HSEsol gives L21 Mn<sub>2</sub>VAl a lattice constant a of 6.149 Å. In the lab, Mn2VAl (Fm-3m) shows a = 5.932 Å (L2_1). PET-OMat (a learned potential that was trained on PBE), at its own relaxed structure and not DFT's predicts that C14 HfMn2 [P63/mmc] has a formation energy of -0.26 eV/atom. When HfMn2 (P63/mmc) is measured, the formation enthalpy is -60.9 kJ/mol, or -0.2104 eV/atom (powder, high-temperature direct synthesis calorimetry). AM05 predicts that shandite-type Co<sub>3</sub>Sn<sub>2</sub>S<sub>2</sub> has a longitudinal speed of sound of 5.27 km/s, a transverse speed of sound of 2.99 km/s and a Debye temperature of 401 K. r²SCAN0 predicts that zinc blende BP (remark: of the electrons alone, at long wavelengths) has a refractive index of 2.85 and a birefringence of 0.000. In the lab, it shows a refractive index of 3.34 (at 458 nm, 298 K, Brewster angle). DFT-HSE06 predicts that LuNiC<sub>2</sub> [#38] has a formation energy of -0.35 eV/atom. r²SCAN+rVV10 gives Zn<sub>3</sub>In<sub>2</sub>S<sub>6</sub> [#156] a cohesive energy of 3.43 eV per atom. HSE06, corrected for spin-orbit coupling predicts that CaSnSiO5 [C2/c] has a calculated least direct gap of 5.46 eV. rVV10 gives pyrite-type RhSe2 [Pa-3] a lattice constant a of 6.172 Å. In the lab, it shows a = 6.002 Å (pyrite). DFT-PBE gives CeNi<sub>2</sub>Al<sub>3</sub> [#191] a magnetic moment of 0.00 μB/atom. MS2 gives CsSnI3 [Pnma] (remark: it relaxed far from the starting structure) a lattice constant a of 8.903 Å, a lattice constant b of 12.436 Å and a lattice constant c of 8.576 Å. In the lab, it shows a = 10.35, b = 4.763, c = 17.684 Å (300 K, X-ray diffraction, on the paper's own axes). DFT-r2SCAN predicts that Na<sub>2</sub>MnGe<sub>2</sub>Se<sub>6</sub> [#140] has a formation energy of -0.76 eV/atom. DFT-PBE gives tetragonal TlS [#140] a formation energy of -0.21 eV/atom. Measurements on it find a formation enthalpy of -52.72 kJ/mol (298 K). LAK predicts that C14 HfAl2 [P63/mmc] has a formation energy of -0.53 eV/atom. DFT-r2SCAN predicts that Na<sub>2</sub>Mg(CO<sub>3</sub>)<sub>2</sub> [#148] has a cohesive energy of 5.31 eV per atom. MS2 predicts that layered LCO [R3̄m, No. 166] has a bulk modulus of 163 GPa. As measured, it has a bulk modulus of 149 GPa (powder, high-pressure X-ray diffraction). MS2 gives LaRh [#63] a formation energy of -0.62 eV/atom. When LaRh (Cmcm) is measured, the formation enthalpy is -113 kJ/mol (298 K, high temperature calorimetry). RPBE gives gamma-TiAl a bulk modulus of 108 GPa. When TiAl (γ, P4/mmm) is measured, the bulk modulus is 110 GPa (298 K). SCAN gives Li<sub>2</sub>In<sub>2</sub>SiSe<sub>6</sub> [#9] a formation energy of -0.87 eV/atom. optB88-vdW gives hexagonal InGaO<sub>3</sub> [#194] a volume of 11.9 Å³/atom. In experiments on it, the volume is 11.42 Å³/atom (diffraction). HSE06+D3 gives scheelite-type BaWO4 [I41/a] an elastic constant C33 of 87.4 GPa, an elastic constant C44 of 29.9 GPa and an elastic constant C66 of 39.3 GPa. HSE06+D3 gives LiSrBO3 [P21/c] a volume of 11.2 Å³/atom. Measurements on it find a volume of 11.64 Å³/atom (diffraction). DFT-PBEsol predicts that spinel ZnGa<sub>2</sub>O<sub>4</sub> has an elastic constant C33 of 257 GPa, an elastic constant C44 of 111 GPa and an elastic constant C66 of 111 GPa. RPBE gives CdI2-type CoBr<sub>2</sub> a calculated least direct gap of 0.65 eV. Experiment gives CoBr2 (P-3m1) a band gap of 3.0 eV (film, 1 layer, scanning tunnelling spectroscopy). DFT-PBE predicts that Ba<sub>2</sub>ZnSi<sub>2</sub>O<sub>7</sub> [#15] has a formation energy of -2.74 eV/atom.